We ran DFT-PBEsol on KGaH$_{2}$ (potassium gallium hydride) (space group Cmcm) and found that its volume per atom is 17.5 Å^3/atom.

When MgCdZnSe$_{3}$ (magnesium cadmium zinc selenide) (space group Cm) is calculated with r2SCAN+D3(BJ), the volume per atom is 25.4 Å^3/atom.

When ordered Sr$_{0.5}$Ca$_{0.5}$O (space group R$\bar{3}$m) is calculated with DFT-r2SCAN, the volume per atom is 15.4 Å^3/atom.

We ran PET-MAD-S 1.6 (machine-learned potential) on Cd3Sn3Se2Te4 (space group C2/m) and found that its volume per atom is 28.6 Å^3/atom.

We ran rVV10 on TiVTaS$_{6}$ (titanium vanadium tantalum sulfide) (space group P3m1) and found that its volume per atom is 19.1 Å^3/atom.

We ran PET-OMat-S (machine-learned potential) on RbVOCl$_{4}$ (space group C2) (remark: doubtful: it relaxed to a cell whose proportions differ from the given one's by over 8%) and found that its volume per atom is 29.8 Å^3/atom.

We ran DFT-PBEsol on Al2NP (space group Pmc21) (at 4 GPa) and found that its volume per atom is 14.3 Å^3/atom.

When PS (space group C2/c) (P = 2 GPa) is calculated with PET-MAD-S 1.6+D3(BJ) (machine-learned potential), the volume per atom is 20.9 Å^3/atom. As measured, PS (C2/c) at ambient pressure has a volume of 23.57 Å³/atom (diffraction).

We ran DFT-r2SCAN on intermetallic HfPb$_{2}$ (space group Cmcm) and found that its volume per atom is 25.0 Å^3/atom.

When Nb2RhNiCu2Al2 (space group P-4m2) is calculated with DFT (LDA), the volume per atom is 13.5 Å^3/atom.

We ran N12 on MgZnSSe (space group P-4m2) and found that its volume per atom is 22.2 Å^3/atom.

When intermetallic Au$_{3}$Cu (space group Pm$\bar{3}$m) (ε_[111] = -4.5%, uniaxial) is calculated with DFT-HSE06, the volume per atom is 16.1 Å^3/atom. In the lab, unstrained Au3Cu (Pm-3m) shows a volume of 17.07 Å³/atom (diffraction).

We ran DFT (LDA) on CuGeBiTe (space group R3m) and found that its volume per atom is 27.5 Å^3/atom.

We ran PET-OMAD-S+D3(BJ) (machine-learned potential) on CaRuCdH$_{6}$ (calcium ruthenium cadmium hydride) (space group Cm) and found that its volume per atom is 8.8 Å^3/atom.

We ran rMS-RPBEl on ordered W$_{0.5}$Mo$_{0.5}$Si$_{2}$ (space group P4/mmm) and found that its volume per atom is 13.5 Å^3/atom.

When NbTa$_{2}$C$_{2}$ (niobium tantalum carbide) (space group R$\bar{3}$m) is calculated with DFT (LDA), the volume per atom is 12.5 Å^3/atom.

When Ca3WO6 (space group P21/c) (+2.4% biaxial strain in the (100) plane) is calculated with HSEsol+SOC, the volume per atom is 12.9 Å^3/atom. Experimentally, unstrained Ca3WO6 (P21/c) has a volume of 12.91 Å³/atom (diffraction).

When Ba$_{2}$ZnAsSb (space group P2$_{1}$/m) is calculated with DFT-HSE06, the volume per atom is 35.5 Å^3/atom.

When Li$_{5}$TaO$_{5}$ (lithium tantalum oxide) (space group C2/m) is calculated with DFT-r2SCAN, the volume per atom is 9.7 Å^3/atom.

When MgTi2O5 (space group Pmmn) is calculated with DFT-PBEsol, the volume per atom is 12.0 Å^3/atom. When MgTi2O5 (Cmcm) is measured, the volume is 11.37 Å³/atom (diffraction).

When IrB (space group P4/nmm) is calculated with DFT-r2SCAN, the volume per atom is 10.7 Å^3/atom.

When normal spinel magnesium orthostannate (space group Fd$\bar{3}$m) is calculated with DFT-PBEsol, the volume per atom is 11.3 Å^3/atom.

We ran PET-OMAD-S+D3(BJ) (machine-learned potential) on GaCl$_{2}$Br (space group C2/m) (P = 6 GPa) and found that its volume per atom is 22.3 Å^3/atom.

When TiAlC (titanium aluminum carbide) (space group P4/nmm) is calculated with PET-MAD-S 1.6 (machine-learned potential), the volume per atom is 12.1 Å^3/atom.